With r2SCAN, we obtain for BaAuSnBi (No. 63) an average volume per atom of 31 Å3/atom.
Calculations on potassium metatitanate (No. 63) with r²SCAN+rVV10 yield an average volume per atom of 16 Å3/atom.
Calculations on K2LiNbO4 (Pca21) with r2SCAN yield an average volume per atom of 16 Å3/atom.
Calculations on Cs2Sn2Ge2O7 (P-3m1) with r2SCAN yield an average volume per atom of 20 Å3/atom.
With r2SCAN, we obtain for LiCuSb (No. 216) an average volume per atom of 18 Å3/atom.
With r2SCAN, we obtain for ScRhPtZn (No. 216) an average volume per atom of 15 Å3/atom.
Calculations on Tb6MgO6Cl8 (P-3m1) with r²SCAN+rVV10 yield an average volume per atom of 20 Å3/atom.
With r2SCAN, we obtain for Yb₂Pd₂In (No. 127) an average volume per atom of 22 Å3/atom.
Calculations on TlBa₂TaO₆ (No. 87) with r2SCAN yield an average volume per atom of 15 Å3/atom.
Calculations on (NO₂)H₃F₄ (No. 1) with rev-vdW-DF2 yield an average volume per atom of 11 Å3/atom.
With r²SCAN+rVV10, we obtain for K₄TeSe₂ (No. 166) an average volume per atom of 36 Å3/atom.
Calculations on K₂PbH₂S₃ (No. 1) with r²SCAN+rVV10 yield an average volume per atom of 24 Å3/atom.
Calculations on NaRh₂P₂ (No. 38) with r2SCAN yield an average volume per atom of 19 Å3/atom.
With r2SCAN, we obtain for Au₂Se (No. 224) an average volume per atom of 28 Å3/atom.
Calculations on HfSiSe (P4/nmm) with r2SCAN yield an average volume per atom of 19 Å3/atom. Experiment gives it a volume of 18.27 Å³/atom (diffraction).
Calculations on Ni₂HgIn₉ (No. 191) with r2SCAN yield an average volume per atom of 23 Å3/atom.
Calculations on Mn₃B₄ (No. 71) with r2SCAN yield an average volume per atom of 8 Å3/atom. When Mn3B4 (Immm) is measured, the volume is 8.24 Å³/atom (diffraction).
With r2SCAN, we obtain for RbK₂Si₃B₂O₁₀Cl (No. 1) an average volume per atom of 14 Å3/atom.
Calculations on ordered Mg₀.₇₅Hg₀.₂₅ (No. 139) with r2SCAN yield an average volume per atom of 21 Å3/atom. Measurements on Mg0.75Hg0.25 (R32) find a volume of 21.68 Å³/atom (diffraction).
With r2SCAN, we obtain for Li₆Ir₇Al₁₆ (No. 225) an average volume per atom of 15 Å3/atom.
Calculations on sodium zinc antimonide (No. 129) with r2SCAN yield an average volume per atom of 24 Å3/atom. Experimentally, NaZnSb (P4/nmm) has a volume of 24.61 Å³/atom (diffraction).
With r²SCAN+rVV10, we obtain for Na2HgTiO4 (Amm2) an average volume per atom of 14 Å3/atom.
With r2SCAN, we obtain for Ni₂TlIn₂ (No. 164) an average volume per atom of 18 Å3/atom.
Calculations on KLuMo2O8 (P-3m1) with r2SCAN yield an average volume per atom of 18 Å3/atom. When KLuMo2O8 (Pbcn) is measured, the volume is 14.95 Å³/atom (100 K, diffraction).
With HSE06, we obtain for KBi3O4I2 (Cm) an average volume per atom of 23 Å3/atom.
With r2SCAN, we obtain for CsPd₃PbSe₂ (No. 166) an average volume per atom of 29 Å3/atom.
Calculations on MgTa₂(BO₃)₄ (No. 2) with r2SCAN yield an average volume per atom of 10 Å3/atom.
With r2SCAN, we obtain for Rh₃Te₂ (No. 63) an average volume per atom of 18 Å3/atom. Experiment gives it a volume of 17.70 Å³/atom (diffraction).
Calculations on LiSr2Mg3 (P63/mmc) with r2SCAN yield an average volume per atom of 32 Å3/atom.
With r2SCAN, we obtain for ordered Na₀.₅Li₁.₅Ge (No. 62) an average volume per atom of 18 Å3/atom.
With PBE, we obtain for Ba₂IrGa (No. 38) an average volume per atom of 33 Å3/atom.
Calculations on InAlSeS2 (Cmc21) with r²SCAN+rVV10 yield an average volume per atom of 23 Å3/atom.